Simulation summary

calcium hafnium ruthenium oxide Ca2HfRuO6 [I4/m] / PBEsol / V/N 12 Å3/atom
ScInTiSiO7 [P1] / MACE-MPA-0 (machine-learned potential) / ΔE_f -2.9 eV atom⁻¹
intermetallic Ba2Ca3Co9 [R3m] / PBE / unit-cell parameter a 5.200 angstrom / length of lattice vector c 33.86 angstrom
tantalum oxide Ta2O5 [Pmm2], -0.5% uniaxial strain parallel to [001] / vdW-DF-C09 / conduction-band effective mass 0.54 m0
cesium titanium fluoride Cs2TiF6 [P-3m1], +1.5% equibiaxial strain in (0001), other strain components zero / PBEsol (remark: without LO-TO splitting) / highest phonon wavenumber at q = 0 (without LO–TO splitting) 573 cm-1
potassium bismuth hafnium oxide KBiHf2O6 [Amm2], +1.5% (100) biaxial strain / PBEsol / longest center-to-vertex distance in the Hf coordination polyhedron 2.186 angstrom / out-of-plane strain normal to (100) -0.836 %
Rb2SiF6 [Fm-3m], -1% uniaxial strain parallel to [111] / PBEsol / V/N 16 Å3/atom
CsCl-type MgRh [Pm-3m] / PBE / density of electronic states g(E) within roughly 0.2 eV on either side of the Fermi level 0.595 states/eV per atom / average Fermi velocity 6.196 10⁵ m/s
Al4O3 [P21/m] / PBE+D3(BJ) / first-shell ⟨d⟩ at the Al site 2.052 angstrom
ordered TiS1.75Se0.25 [R3m] / HSE06 (remark: doubtful: the step to a band edge, which was taken from another method's bands, may not hold here) / computed band gap E_g 0.0 eV
TiIr2Al [P4/mmm], on the lattice of TiCo2Al / RPBE / density of electronic states g(E) within roughly 0.2 eV on either side of the Fermi level 0.842 states/eV per atom / average Fermi velocity 3.058 10⁵ m/s
intermetallic Ca4Cu2PbBi [R-3m] / r2SCAN+rVV10 (remark: doubtful) / density of electronic states g(E) within roughly 0.2 eV on either side of the Fermi level 0.257 states/eV per atom
La5AgPb3 [P63/mcm], +2.4% biaxial strain in the (10-10) plane / r²SCAN / length of lattice vector c 7.172 angstrom / density 7.832 g/cm³ / mean distance to the closest neighbouring atom 3.303 angstrom / minimum distance from La to its nearest neighbors 3.175 angstrom / longest center-to-vertex distance in the La coordination polyhedron 3.765 angstrom / out-of-plane strain normal to (10-10) -1.932 %; vs observed: unstrained La5AgPb3 (P63/mcm): a = 9.774, c = 6.89 Å (powder X-ray diffraction)
Ga3PAs2 [P3m1], -1.5% (0001) biaxial strain / HSE06@PBE / computed E_g^dir 1.425 eV
rock-salt ZnO, starting from the C2/c structure / rigid-ion Morse (force field) / V/N 9 Å3/atom; vs observed: ZnO (P63mc): volume = 11.90 Å³/atom (298 K, diffraction)
intermetallic MnCoFe6 [Pmm2], at a pressure of 12 GPa / PBEsol / unit-cell parameter a 3.821 angstrom / b-axis length 4.825 angstrom / length of lattice vector c 4.183 angstrom / density 9.667 g/cm³ / mean distance to the closest neighbouring atom 2.361 angstrom / minimum distance from Mn to its nearest neighbors 2.368 angstrom